DFT results

Crystal & Space group & measured & Theory & Result \\
\hline
CrVO4-type titanium(III) orthophosphate & - & - & HSE06 & magnetic moment 0.00 μ_B/atom \\
Ti2Cu4Sn3 intermetallic & No. 156 & - & r2SCAN & average volume per atom 17.8 A^3/atom \\
Sc3TlB & Pm-3m & volume = 18.47 Å³/atom (diffraction) & PBE & average volume per atom 20.6 A^3/atom \\
ZrCd intermetallic & No. 123 & - & r2SCAN & E_f -0.14 eV atom⁻¹ \\